DFT results

SrNi2Ta2O7 (space group I4/mmm) by r²SCAN -> highest spin moment of any atom 1.020 Bohr magnetons
MoVS4 (space group P-3m1), uniaxially strained by -1% along [1-100] by GGA-PBE -> density of states within about 0.4 eV of the Fermi energy 0.299 states/eV per atom, spin polarization ratio near the Fermi energy -14.68 %, highest spin moment of any atom 0.594 Bohr magnetons
ScGeSbSe4 (space group Cmme) by HSE06 -> theoretical direct gap Eg,dir 0.171 eV
KPb2 (space group Fd-3m) by GGA-PBE -> volume per atom 37.0 Å³ per atom; vs measured: KPb2 (P63/mmc): volume 34.44 Å³/atom (diffraction)